When NiPtCoFe [Pmmm] (-1% isotropic strain within the (001) plane) is calculated with PET-OMat-S (machine-learned potential), the average volume per atom is 12.3 Å^3/atom. We ran PET-OMat-S (machine-learned potential) on GeSi$_{2}$O$_{6}$ [C222] (uniaxial strain ε = -0.8% along [001]) and found that its average volume per atom is 14.9 Å^3/atom. We ran vdW-DF on HfSSe [P3m1] (+0.5% biaxial strain in the (0001) plane) and found that its average volume per atom is 26.0 Å^3/atom. When hexagonal NiTe is calculated with PET-OMat-S (machine-learned potential), the average volume per atom is 18.4 Å^3/atom. As measured, NiTe (P63/mmc) has a volume of 18.45 Å³/atom (diffraction). We ran GFN1-xTB (tight binding) on Bi$_{2}$Se [P$\bar{3}$m1] (+1.2% isotropic strain within the (10$\bar{1}$0) plane) and found that its average volume per atom is 28.6 Å^3/atom. When B$_{4}$NP$_{2}$As [Amm2] (under an applied pressure of 4 GPa) is calculated with AM05, the average volume per atom is 10.4 Å^3/atom. When Fe$_{2}$CsSiAs [I4mm] (non-spin-polarized) is calculated with PBEsol, the average volume per atom is 21.8 Å^3/atom. When Al$_{12}$MoNbTi$_{2}$ [Pmmm] (-0.5% isotropic strain within the (100) plane) is calculated with PBEsol, the average volume per atom is 15.3 Å^3/atom. When In2NP [Pmn21] is calculated with PBE, the average volume per atom is 20.7 Å^3/atom. We ran PBEsol on Hf4ZrN5 [I4/mmm] (-2% biaxial strain in the (001) plane) and found that its average volume per atom is 11.1 Å^3/atom. We ran MACE-MPA-0 (machine-learned potential) on ZnPbO2 [P4mm] and found that its average volume per atom is 18.4 Å^3/atom. When Hf$_{3}$Zr$_{4}$N$_{7}$ [C2/m] is calculated with MACE-MPA-0 (machine-learned potential), the average volume per atom is 12.0 Å^3/atom.